First-principles data

Compound; Space group; Case; Functional; Calculated VBM–CBM gap [eV]; observed
Bi1 Sb3 Se2 Te4; Cm, No. 8; -; HSE06@PBE; 0.00; -
antifluorite potassium oxide; -; -; HSE06; 3.17; -
Ge2 O15 Sn1 W3; Cm, No. 8; -; HSE06@PBE; 3.84; -
In2Ga; Fmmm; (010) surface, 11.9 Å film; PW91; 0.00; -
Ba2 H6 Pt1; Cmce, No. 64; (110) slab, 8.2 Å thick layer; HSE06; 2.96; -
Ta2O5; Cm; -; r2SCAN; 3.60; Ta2O5 (Amm2): band gap = 4.0 eV (powder, diffuse reflectance)
KSbSe2; P2/c; (001) surface, 12.5 Å film; PBE; 1.16; -
C2 Si1 W1; P6_3mc, No. 186; (10-10) slab, 10.8 Å thick layer; PBE; 0.00; -
CdZn2SeTe2; P3m1; (11-20) surface, 6.4 Å film; PBEsol; 1.69; -
C1 N2 Nb2 Ti1; Imm2, No. 44; (010) slab, 8.7 Å thick layer; PBEsol; 0.00; -
zincblende tin carbide; -; (110) slab, 8.9 Å slab, dangling bonds saturated with H; LDA; 1.73; -
Mg3SSe2; I-4m2; -; HSE06@PBE; 3.74; -
antimony (Sb); -; (11-20)-oriented film, ~11 Å thick, outermost Sb replaced by Sn; HSEsol; 0.00; -
bismuth (Bi); -; (11-20)-oriented film, ~12 Å thick, outermost Bi replaced by In; HSEsol; 0.00; -
Ge1 S1 Se3 Sn1; Cm, No. 8; 2D slab, 4-layer stack; HSE06@PBE; 0.74; -
Nb1 S1 Se3 W1; Cm, No. 8; -; PBE+D3(BJ); 0.00; -